With PET-OMAD-S (machine-learned potential), we obtain for an isolated sheet of AsSbSeTe$_{2}$ (remark: without LO-TO splitting) a top zone-centre optical mode of 197 cm^-1.

Calculations on alpha-GeTe (R3m) (+1.5% biaxial strain in the (0001) plane, other dimensions held) with PET-OMat-S (machine-learned potential) (remark: without LO-TO splitting) yield a top zone-centre optical mode of 147 cm^-1. Experiment gives unstrained GeTe (rhombohedral, R3m) a highest zone-centre phonon of 122 cm⁻¹ (A1 mode, Raman).

With PBEsol, we obtain for tetragonal O$_{3}$PbSn (P4mm) (remark: without LO-TO splitting) a top zone-centre optical mode of 646 cm^-1.

With PBEsol, we obtain for an isolated sheet of BrFeNiP (+1.6% in-plane uniaxial strain perpendicular to the shortest lattice vector) (remark: without LO-TO splitting) a top zone-centre optical mode of 430 cm^-1.

Calculations on tetragonal AsMgNa (P4/nmm) (+1.2% isotropic strain within the (001) plane) with SevenNet-0+D3(BJ) (machine-learned potential) (remark: without LO-TO splitting) yield a top zone-centre optical mode of 285 cm^-1.

With PBE, we obtain for L12 Pt3Sn (Pm-3m) (remark: without LO-TO splitting) a top zone-centre optical mode of 164 cm^-1.

Calculations on tetragonal CoFeMnPt (P4mm) with MACE-MPA-0 (machine-learned potential) (remark: without LO-TO splitting) yield a top zone-centre optical mode of 253 cm^-1.

Calculations on monoclinic Hf$_{2}$PtSi$_{4}$W (Pm) with PET-OMat-S (machine-learned potential) (remark: without LO-TO splitting) yield a top zone-centre optical mode of 406 cm^-1.

With PBE, we obtain for cubic As$_{3}$In$_{4}$P (P-43m) (+0.8% isotropic strain within the (001) plane) (remark: without LO-TO splitting) a top zone-centre optical mode of 277 cm^-1.

Calculations on trigonal Cd$_{2}$HgS$_{2}$Se (P3m1) with PBE (remark: without LO-TO splitting) yield a top zone-centre optical mode of 272 cm^-1.

With LDA, we obtain for tetragonal Cu$_{2}$NiZn (P4/mmm) (remark: without LO-TO splitting) a top zone-centre optical mode of 274 cm^-1.

With PBEsol, we obtain for InSb (remark: without LO-TO splitting) a top zone-centre optical mode of 173 cm^-1. When InSb (F-43m) is measured, the highest zone-centre phonon is 179.6 cm⁻¹ (zincblende, 300 K, polarized micro-Raman).

With CHGNet 0.3.0 (machine-learned potential), we obtain for tetragonal N$_{2}$TaTi (P4/mmm) (remark: without LO-TO splitting) a top zone-centre optical mode of 318 cm^-1.

With MEAM (force field), we obtain for hcp Co (P63/mmc) (+2.4% biaxial strain in the (0001) plane, other dimensions held) (remark: without LO-TO splitting) a top zone-centre optical mode of 250 cm^-1.

With LDA, we obtain for orthorhombic BN (Fmm2) (+2.4% isotropic strain within the (010) plane) (remark: without LO-TO splitting) a top zone-centre optical mode of 1285 cm^-1. When unstrained BN (hexagonal, P63/mmc) is measured, the highest zone-centre phonon is 1370 cm⁻¹ (Lorentz oscillator parameters from literature infrared data).

Calculations on rutile O$_{2}$Sn (uniaxially strained by +1.5% along [001]) with CHGNet 0.3.0+D3(BJ) (machine-learned potential) (remark: without LO-TO splitting) yield a top zone-centre optical mode of 652 cm^-1. Experimentally, unstrained O2Sn (rutile, P42/mnm) has a highest zone-centre phonon of 779.2 cm⁻¹ (powder, Raman).

Calculations on tetragonal GeSc$_{2}$Te$_{4}$ (I-4m2) with PET-MAD-S 1.6 (machine-learned potential) (remark: without LO-TO splitting) yield a top zone-centre optical mode of 219 cm^-1.

Calculations on tetragonal Al$_{3}$Ni$_{5}$Zn$_{2}$ (P4/mmm) with PET-OMat-S (machine-learned potential) (remark: without LO-TO splitting) yield a top zone-centre optical mode of 340 cm^-1.

With vdW-DF-cx, we obtain for cubic C (Fd-3m) (uniaxially strained by -3% along [001]) (remark: without LO-TO splitting) a top zone-centre optical mode of 1350 cm^-1. In experiments on unstrained C (diamond, Fd-3m), the highest zone-centre phonon is 1332 cm⁻¹ (single crystal, Raman).

With EAM (force field), we obtain for hcp Cu (+2% isotropic strain within the (0001) plane) (remark: without LO-TO splitting) a top zone-centre optical mode of 265 cm^-1.

Calculations on orthorhombic Ge$_{2}$O$_{8}$SiSn (Pmmm) with PBEsol (remark: without LO-TO splitting) yield a top zone-centre optical mode of 882 cm^-1.

With PET-OMat-S (machine-learned potential), we obtain for tetragonal Ge$_{2}$Ta (I4/mmm) (remark: without LO-TO splitting) a top zone-centre optical mode of 207 cm^-1.

With PBEsol, we obtain for tetragonal AlCu (P4/mmm) (-2.25% uniaxial deformation along [110], cell otherwise fixed) (remark: without LO-TO splitting) a top zone-centre optical mode of 278 cm^-1.

Calculations on a sheet of ZrTe2 (+6% biaxial strain in its plane) with PET-OMAD-S (machine-learned potential) (remark: without LO-TO splitting) yield a top zone-centre optical mode of 202 cm^-1.

Calculations on In2GaAlO6 (P-6m2, hexagonal) with PBE+D3(BJ) (remark: without LO-TO splitting) yield a top zone-centre optical mode of 727 cm^-1.

With PBEsol, we obtain for α-CaF$_{2}$ (+2% isotropic strain within the (001) plane) (remark: without LO-TO splitting) a top zone-centre optical mode of 325 cm^-1. In the lab, unstrained CaF2 (fluorite, Fm-3m) shows a highest zone-centre phonon of 323 cm⁻¹ (single crystal, 300 K, Raman spectroscopy).

With PET-OMat-S (machine-learned potential), we obtain for tetragonal CoInRuTa (P4mm) (remark: without LO-TO splitting) a top zone-centre optical mode of 223 cm^-1.

Calculations on TbGaAs (P-6m2) with MACE-MPA-0 (machine-learned potential) (remark: without LO-TO splitting) yield a top zone-centre optical mode of 200 cm^-1.

With GFN1-xTB (tight binding), we obtain for monoclinic C$_{2}$Ge$_{3}$Si$_{7}$ (Cm) (remark: without LO-TO splitting) a top zone-centre optical mode of 697 cm^-1.

With PET-OMat-S (machine-learned potential), we obtain for orthorhombic AlGaTe$_{3}$ (Imma) (remark: without LO-TO splitting) a top zone-centre optical mode of 302 cm^-1.

With SevenNet-0 (machine-learned potential), we obtain for tetragonal GeSbScSe$_{2}$Te$_{2}$ (I-4m2) (remark: without LO-TO splitting) a top zone-centre optical mode of 169 cm^-1.

Calculations on trigonal Ga$_{4}$Se$_{3}$Te (P3m1) (under biaxial strain of -3% in the (0001) plane, other dimensions fixed) with PET-MAD-S 1.6+D3(BJ) (machine-learned potential) (remark: without LO-TO splitting) yield a top zone-centre optical mode of 317 cm^-1.